{"formula": "CsOsF6", "sg": "R-3m", "xc": "SOGGA", "volume [A^3/atom]": 18.5}
{"formula": "Cu2GeMgSe3Te", "sg": "Cm", "case": "with the lattice vectors of MgCu2SiSe3Te", "xc": "DFT-PBEsol", "lowest q = 0 optical phonon frequency ν_opt (minus sign if imaginary) [cm-1]": 40.77}
{"formula": "Be3Te4Zn", "sg": "P-43m", "xc": "SevenNet-0+D3(BJ) (machine-learned potential)", "volume [A^3/atom]": 23.2}
{"formula": "D0a NbNi3", "case": "(010)-plane biaxial strain: +1.6%", "experiment": "unstrained NbNi3 (Pmmn): volume = 12.44 Å³/atom (diffraction)", "xc": "hybrid DFT (HSE06)", "volume [A^3/atom]": 12.2}
{"formula": "GaV", "sg": "Cmcm", "xc": "DFT (r2SCAN)", "mass density [g/cm^3]": 7.199, "⟨dNN⟩ [Å]": 2.527, "length of lattice vector a [Å]": 2.687, "lattice constant b [Å]": 10.04, "cell parameter along the c axis [Å]": 4.126, "avg. NN distance at the V site (11 neighbors) [Å]": 2.727}
{"formula": "AsGa3N4", "sg": "R3m", "xc": "GFN1-xTB (tight binding)", "remark": "without LO-TO splitting", "top zone-centre optical mode [cm-1]": 535}
{"formula": "Cl6Ge2Sr", "sg": "C2/m", "xc": "rVV10", "calculated lowest direct bandgap [eV]": 2.940}
{"formula": "Co2Fe2NiPt", "sg": "P4/mmm", "xc": "PET-OMat-S (machine-learned potential)", "lowest q = 0 optical phonon frequency ν_opt (minus sign if imaginary) [cm-1]": 98.02}
{"formula": "Au2Ca2PSb", "sg": "P3m1", "xc": "hybrid DFT (HSE06)", "lowest q = 0 optical phonon frequency ν_opt (minus sign if imaginary) [cm-1]": 45.81}
{"formula": "ordered Mo0.5W0.5Se2", "sg": "P-6m2", "xc": "HSE06+D3(BJ)", "volume [A^3/atom]": 18.9}
{"formula": "AsHg2I2", "sg": "P-1", "case": "at 8 GPa", "xc": "DFT (LDA)", "volume [A^3/atom]": 24.7}
{"formula": "AgBr5Pb2", "sg": "C2/c", "case": "at 2 GPa", "experiment": "AgBr5Pb2 (C2/c) at ambient pressure: volume = 29.22 Å³/atom (diffraction)", "xc": "CHGNet 0.3.0 (machine-learned potential)", "volume [A^3/atom]": 28.6}
{"formula": "BaSr3Te4", "sg": "Pm-3m", "xc": "DFT (r2SCAN)", "E_form [eV per atom]": -2.04}
{"formula": "Cs3FO4S", "sg": "P-43m", "xc": "DFT (r2SCAN)", "lowest q = 0 optical phonon frequency ν_opt (minus sign if imaginary) [cm-1]": -38.53}
{"formula": "TiAl3-type Pt3Ta", "xc": "r2SCAN+rVV10", "density of electronic states g(E) within roughly 0.2 eV on either side of the Fermi level [states/eV per atom]": 0.356, "⟨vF⟩ [10⁵ m/s]": 5.676}
{"formula": "Ga4SnAs2Se", "sg": "I-42m", "xc": "DFT-PBEsol", "E_form [eV per atom]": -0.24}
{"formula": "AlIrMnTa", "sg": "F-43m", "xc": "DFT (LDA)", "G_VRH [GPa]": 131.5, "E_Hill [GPa]": 339.0, "stiffness matrix element C11 [GPa]": 442.4, "stiffness matrix element C12 [GPa]": 181.3, "stiffness matrix element C44 [GPa]": 132.1, "Poisson's ratio (Voigt–Reuss–Hill average)": 0.289}
{"formula": "Sc2CuAl3", "sg": "Cm", "case": "on the lattice of Y2CuAl3", "xc": "DFT-PBEsol", "density of electronic states g(E) within roughly 0.2 eV on either side of the Fermi level [states/eV per atom]": 0.734, "ħω_p (directional average) [eV]": 3.494, "(ρλ)_avg over directions [10⁻¹⁶ Ω m²]": 14.28}
{"formula": "AsB2Ga4N4P", "sg": "Cm", "xc": "hybrid DFT (HSE06)", "mass density [g/cm^3]": 5.408, "⟨dNN⟩ [Å]": 1.793, "length of lattice vector a [Å]": 5.716, "lattice constant b [Å]": 9.321, "cell parameter along the c axis [Å]": 5.716, "angle between the a and c axes of the conventional cell [deg]": 111.2}
{"formula": "MgSc2Sn", "sg": "P4/mmm", "xc": "SG4", "bulk modulus B0 [GPa]": 68}
{"formula": "AlCuGaZr", "sg": "Pmmm", "xc": "hybrid DFT (HSE06)", "E_form [eV per atom]": -0.49}
{"formula": "FeRuSnZr", "sg": "F-43m", "xc": "HSEsol", "Poisson's ratio (Voigt–Reuss–Hill average)": 0.244, "polycrystalline longitudinal sound velocity [km/s]": 6.258, "shear sound speed (polycrystalline) [km/s]": 3.640, "θD^el [K]": 483.5}
{"formula": "AgBeO4V", "sg": "I-4", "xc": "DFT (r2SCAN)", "E_form [eV per atom]": -2.17}
{"formula": "C3Si7", "sg": "R3m", "xc": "MACE-MPA-0 (machine-learned potential)", "remark": "without LO-TO splitting", "top zone-centre optical mode [cm-1]": 664}